DFT results

[SOGGA] Ta4GaB in P4/mcc, (101) surface, 9.6 Å film: calculated band gap = 0.00 eV
[r2SCAN meta-GGA] (311)-oriented fcc Ag surface, film 7.3 angstroms in thickness: calculated band gap = 0.00 eV [experimental value: bulk Ag (Fm-3m): band gap = 0 eV (a metal, no gap)]
[DFT-LDA] WTiSi2 in Pmn21, (100) surface, 6.0 Å film: calculated band gap = 0.00 eV
[HSE03] Al2Ir2NiRu3, (110)-oriented film, film thickness ~8 Å, plane indexed on the ordered lattice, Ti replacing the outermost Al atoms: calculated band gap = 0.00 eV
[HSE06 hybrid DFT] (10-10)-oriented Cu3Ge2Sc3Si surface in P-62m, No. 189, film 5.6 angstroms in thickness: calculated band gap = 0.00 eV
[HSE12+SOC] (11-20)-oriented Ba2IP surface in R-3m, No. 166, film 9.4 angstroms in thickness: calculated band gap = 2.07 eV
[DFT-LDA] HfPd2Ag in P4/mmm, (110) surface, 12.0 Å film: calculated band gap = 0.00 eV
[GW (G0W0 from r2SCAN)] NbO8Sc2Ta in I-4, No. 82: calculated band gap = 5.09 eV
[Hartree-Fock] PbBi2Se4 in C2/m: calculated band gap = 5.79 eV [experimental value: PbBi2Se4 (R-3m): band gap = 0.32 eV]
[DFT (PBEsol)] (11-20)-oriented AsAuCa surface in P63mc, No. 186, film 6.6 angstroms in thickness: calculated band gap = 1.11 eV
[HSEsol] (110)-oriented CrNi5Zn4 surface in P4/mmm, No. 123, film 7.3 angstroms in thickness: calculated band gap = 0.00 eV
[DFT (PBEsol)] (101)-oriented Pt4V surface in I4/m, No. 87, film 9.8 angstroms in thickness: calculated band gap = 0.00 eV
[HSE06 hybrid DFT] Cd2Hg4Se3Te9Zn6 in Fmm2, No. 42: calculated band gap = 0.99 eV
[DFT (PBEsol)] Cu4Ge2Ti3 in P-62m, No. 189: calculated band gap = 0.00 eV
[r2SCAN meta-GGA] (10-10)-oriented Ba2Cu6P3 surface in P-62m, No. 189, film 6.7 angstroms in thickness: calculated band gap = 0.00 eV
[r2SCAN meta-GGA] Hf4O3N2 in C2/m: calculated band gap = 0.00 eV
[HSE06 hybrid DFT] F6Li2Te in P312, No. 149: calculated band gap = 4.64 eV
[DFT-LDA] (11-20)-oriented Au3BaSi surface in R3m, No. 160, film 16.9 angstroms in thickness: calculated band gap = 0.00 eV
[r2SCAN+D3(BJ)] Br6NaTa in C2/m, No. 12, freestanding sheet, number of layers: 2: calculated band gap = 2.26 eV
[HSE06 hybrid DFT] Sr5SnSe6 in C2/m, (010) surface, 6.5 Å film: calculated band gap = 1.41 eV
[r2SCAN meta-GGA] NO2Zr8, (10-10)-oriented film, film thickness ~12 Å, plane indexed on the ordered lattice, Se replacing the outermost O atoms: calculated band gap = 0.00 eV
[HSE06 hybrid DFT] Ru5Rh in C2/m, (100) surface, 9.4 Å film: calculated band gap = 0.00 eV
[r2SCAN meta-GGA] GeHf2 in I4/mcm, No. 140: calculated band gap = 0.00 eV [experimental value: band gap = 0 eV (metallic, no gap)]
[HSE06 hybrid DFT] Mo8Ru in I4/mmm, (110) surface, 19.8 Å film: calculated band gap = 0.00 eV
[HISS+SOC] (100)-oriented AgAsO4Zn surface in I-4, No. 82, film 7.5 angstroms in thickness: calculated band gap = 3.69 eV
[BEEF-vdW] Co4PdNi in P-6m2, (11-20) surface, 6.3 Å film: calculated band gap = 0.00 eV
[r2SCAN+rVV10] (100)-oriented D023 Ag3Mg surface, film 4.1 angstroms in thickness: calculated band gap = 0.00 eV
[HSE06 hybrid DFT] Ag5Au in P4/mmm, No. 123: calculated band gap = 0.00 eV
[HSE06 hybrid DFT] MoAs in P-6m2, (11-20) surface, 5.0 Å film: calculated band gap = 0.00 eV
[r2SCAN meta-GGA] Ti3VCo4 in P4/mmm, (110) surface, 6.2 Å film (remark: doubtful): calculated band gap = 0.00 eV
[HSE06 hybrid DFT] Ru5ScZr4 in P4/mmm, No. 123: calculated band gap = 0.00 eV
[r2SCAN meta-GGA] (001)-oriented Ag8Al3 surface in C2/m, No. 12, film 10.1 angstroms in thickness: calculated band gap = 0.00 eV